DFT (PBEsol) predicts that ZnMg$_7$ (space group P3m1, #156) has a density of states within about 0.4 eV of the Fermi energy of 0.362 states/eV per atom. Measurements on Cs2SnCl6 (Fm-3m) find a volume of 30.78 Å³/atom (diffraction). r2SCAN+SOC predicts that cesium hexachlorostannate(IV) (space group P-3m1, #164) has a V/N of 31.5 Å3/atom.